{"formula": "galena (PbS)", "sg": "Fm-3m", "xc": "MS2", "cell volume per atom [Å^3/atom]": 26.2, "experimental value": "volume = 25.86 Å³/atom (120 K, diffraction)"}